1. LaLuO3 (P3m1), +1.5% biaxial strain in the (0001) plane, other dimensions held: HSE06@PBE theoretical smallest direct gap 6.208 eV; vs observed: LaLuO3 (Pnma): optical gap = 5.6 eV (at an unstated temperature, on a single crystal)
2. Cd8S2Se3Te3 (Pmm2): GGA-PBE formation energy -0.38 eV/atom
3. KCuO (No. 139): GGA-PBE volume 20.6 Å³/atom; vs observed: volume = 19.82 Å³/atom (diffraction)
4. Cd2SeS (Ima2): Stillinger-Weber (force field) energy relative to the P-4m2 order 0.843 meV/atom
5. 6H-SiC (No. 186), -1% biaxial strain in the (0001) plane: GGA-PBEsol theoretical smallest direct gap 2.995 eV; vs observed: unstrained SiC (cubic, F-43m): smallest direct gap = 6.0 eV (300 K)
6. Ni2AuIn3 (Cmmm), -1% uniaxial strain along [010]: PET-OMat-S (machine-learned potential) volume 19.2 Å³/atom
7. ordered LiTa0.5Nb0.5O3 (No. 148), +2.4% biaxial strain in the (0001) plane: GGA-PBEsol hole mass (harmonic mean over directions) 1.855 m_e, energy relative to the unstrained cell 8.419 meV/atom, mean in-plane stress, positive in tension 5.503 GPa
8. TiMoN2 (No. 156): DFT-LDA (remark: doubtful: it includes the strain energy of another functional's geometry) energy relative to the P-6m2 order with 12% unlike pairs 0.585 meV/atom